Calculated properties

At the HSE06 level, TiTaSb in I4/mmm (+3.6% shear strain between [001] and [110]) shows a theoretical band gap of 0.00 eV.

According to PBEsol+DMFT, WMoN2 in P3m1 has a theoretical band gap of 0.00 eV.

According to PBEsol+SOC, cubic aluminium antimonide has a theoretical band gap of 0.93 eV. In experiments on AlSb (F-43m), the band gap is 1.58 eV (zincblende, 300 K).

According to HISS, Bi$_2$Se$_2$Te in I4/mmm has a theoretical band gap of 0.00 eV. Experiment gives Bi2Se2Te (alloy, R-3m) a band gap of 0.25 eV (ARPES at 10-80 K).

At the optB88-vdW level, CdZn$_2$STe$_2$ in I$\bar{4}$m2 (-1.5% strain applied along the [001] axis) shows a theoretical band gap of 0.73 eV.

According to HISS, La$_2$AuAl$_7$ in P4mm has a theoretical band gap of 0.00 eV.

At the r²SCAN-L level, AuAl in P213 shows a theoretical band gap of 0.00 eV. Measurements on AuAl (monoclinic B31, P21/m) find a band gap of 0 eV (metallic, no gap).

According to PBEsol, CdAl4Sb4Se in R3m has a theoretical band gap of 0.75 eV.

At the HSE06 level, InSeH in P$\bar{1}$ (at the lattice parameters of AuSeH) shows a theoretical band gap of 0.00 eV.

At the HSE06 level, SrSc2O4 in Pnma shows a theoretical band gap of 5.17 eV.

At the r²SCAN+D4 level, NaZnSeH in R$\bar{3}$m shows a theoretical band gap of 2.78 eV.

According to PBE0-1/3, strontium dioxide in Cmcm has a theoretical band gap of 6.12 eV.